Simulation summary

| Crystal | Space group | Case | Functional | Remark | ΔH<sub>f</sub> [eV per atom] | experimental value |
|---|---|---|---|---|---|---|
| Ge1 Pd4 Si1 | P-6m2, hexagonal | - | r2SCAN+rVV10 | - | -0.44 | - |
| κ-Fe<sub>3</sub>AlC | - | - | r²SCAN | doubtful: it includes the strain energy of another functional's geometry | 0.03 | - |
| In8P3As5 | Pm | Pm order with 33% unlike pairs | LDA | doubtful: it includes the strain energy of another functional's geometry | -0.20 | - |
| wurtzite GaN | P63mc | - | r2SCAN+D3(BJ) | - | -0.66 | formation enthalpy -100 kJ/mol |
| B1 Ga2 In1 N4 | Cm, monoclinic | - | MACE-MPA-0 (machine-learned potential) | - | -0.25 | - |
| C1 Pb4 Si3 | P3m1, trigonal | - | PBE | - | 0.76 | - |
| CoAl | R-3m | - | PET-OMat-S (machine-learned potential) | - | -0.26 | CoAl (Pm-3m): formation enthalpy -26 kcal/mol (298 K) |
| Cd5 S3 Se2 | R3m, rhombohedral | - | PBE | - | -0.62 | - |